First-principles data

According to PBE, the iron cobalt fluoride FeCoF4 [Cmmm, orthorhombic] has a lattice constant a of 6.690 Å, a lattice constant b of 6.795 Å, a lattice constant c of 3.233 Å, a density of 4.312 g/cm³ and a mean distance to the nearest neighbour of 2.023 Å. According to PBEsol, the silver gold sulfide AgAuS [Fddd, orthorhombic] has a formation energy of -0.01 eV/atom. According to PBEsol, the copper gold germanide CuAuGe2 [Pmn21, orthorhombic] (at the lattice parameters of IrAuGe2) has a density of states within about 0.2 eV of the Fermi level of 0.381 states/eV per atom. According to PBE, Ge5Si7 [P3m1, trigonal] has a volume of 21.7 Å³/atom. At the EAM (force field) level, L1₁-ordered CuPt shows a volume of 12.8 Å³/atom. At the PBE level, the lanthanum lutetium oxide LaLuO3 [P3m1, trigonal] (at the lattice parameters of LaScO3) (remark: doubtful) shows an electron effective mass of 1.22 m_e. At the r²SCAN+rVV10 level, HfPtSe2Te2 [P2/m, monoclinic] (2 GPa) shows a density of states within about 0.2 eV of the Fermi level of 0.202 states/eV per atom. According to PBE, ordered Cd0.2Zn0.8S [R3m, rhombohedral] has a calculated smallest direct gap of 1.461 eV. Experimentally, Cd0.2Zn0.8S (alloy, F-43m) has a band gap of 3.25 eV (film, 190 nm, optical absorption). At the PET-MAD-S 1.6 (machine-learned potential) level, MoSi3C4 [P3m1, trigonal] shows a lowest optical phonon at the zone centre (negative if imaginary) of 118.8 cm⁻¹. According to PBE+U, the cadmium manganese zinc sulfide CdMnZnS3 [Imm2, orthorhombic] ((001) biaxial strain, ε = -1.5%) has a calculated band gap of 2.16 eV. At the PBE level, 9R Li [R-3m] (remark: doubtful: it includes the strain energy of another functional's geometry) shows an energy relative to the bcc structure of -1.36 meV/atom. At the HSE03 level, Li2CdMn3O8 [R-3m] (+3% biaxial strain in the (11-20) plane) shows a magnetic moment of 0.64 μB/atom.